DFT results

HSE06 run on tetragonal NaGaSnO4 (I-4, no. 82) finished: calculated bandgap energy = 4.05 eV
BEEF-vdW run on tetragonal ordered Ta0.5Nb0.5Mo3 (P4/mmm, no. 123) finished: average DOS within approximately ±0.2 eV of the Fermi level = 0.501 states/eV per atom
B3LYP run on KCoO2 (P4/nmm), -2% biaxial strain in the (001) plane (remark: not the ground state) finished: net spin moment = 1.00 μ_B/atom
r2SCAN run on tetragonal LiNaMoSe4 (I-4, no. 82) finished: calculated bandgap energy = 1.25 eV
LDA run on tetragonal SbSO (I4/mmm, no. 139) finished: average DOS within approximately ±0.2 eV of the Fermi level = 0.111 states/eV per atom
PBEsol+U run on rhombohedral Cu2YBiO6 (R3, no. 146) (remark: doubtful: the run may have ended in a false, metastable or unconverged electronic or spin state) finished: maximum spin magnetic moment on a single atom = 0.033 Bohr magnetons
LDA run on trigonal In3Al3Sb2As4 (P3m1, no. 156), under 4 GPa finished: calculated E_g^dir = 0.293 eV
HSE06 run on Ruddlesden-Popper Sr2TiO4 (I4/mmm) finished: calculated bandgap energy = 3.54 eV; vs measured: optical gap = 3.46 eV (from a Tauc plot for an indirect gap, at an unstated temperature, by diffuse reflectance, on a powder)
HSE06 run on zinc-blende CdSe (F-43m), -3% biaxial strain in the (110) plane finished: minimum optical phonon frequency ω_min at the Γ point (imaginary modes negative) = 168.7 1/cm
r2SCAN run on TaNbBi2 (Pmm2) finished: minimum optical phonon frequency ω_min at the Γ point (imaginary modes negative) = 38.99 1/cm
r2SCAN+SOC run on orthorhombic MnIrPtAu (Pmmm, no. 47) (remark: not the ground state) finished: calculated bandgap energy = 0.00 eV
rev-vdW-DF2 run on trigonal SrLi2S2 (P-3m1, no. 164) finished: Debye temperature from elastic constants = 420.2 K